strontium manganese iron oxide SrMn₃Fe₄O₁₂ [No. 71] by PBE+U → volume 10.7 Å³/atom
Ruddlesden-Popper Sr₂TiO₄, at 5 gigapascals by rigid-ion Morse (force field) → volume 13.3 Å³/atom; vs measured: Sr2TiO4 (I4/mmm) at ambient pressure: volume 13.58 Å³/atom (diffraction)
molybdenum nitride MoN [No. 194], +2.4% strain applied along the [0001] axis by DFT (PBEsol) → volume 9.9 Å³/atom; vs measured: unstrained MoN (P63mc): volume 10.01 Å³/atom (diffraction)
ordered Sn₀.₂₅Si₀.₂₅Ge₀.₅ [No. 160], +1% (0001) biaxial strain by SevenNet-l3i5 (machine-learned potential) → volume 25.5 Å³/atom
tungsten rhenium oxide WRe₃O₁₂ [No. 25], +1.6% strain applied along the [100] axis by rVV10 → volume 12.6 Å³/atom
ordered Ge₀.₇₅Sn₀.₂₅ [No. 115], -1% (100) biaxial strain by MACE-MPA-0 (machine-learned potential) → volume 25.8 Å³/atom
CsSn [Cmcm] by SevenNet-0 (machine-learned potential) → volume 53.5 Å³/atom; vs measured: CsSn (I41/acd): volume 45.51 Å³/atom (295 K, diffraction)
indium telluride InTe [No. 194] by DFT-LDA → volume 29.3 Å³/atom; vs measured: InTe (Fm-3m): volume 29.22 Å³/atom (diffraction)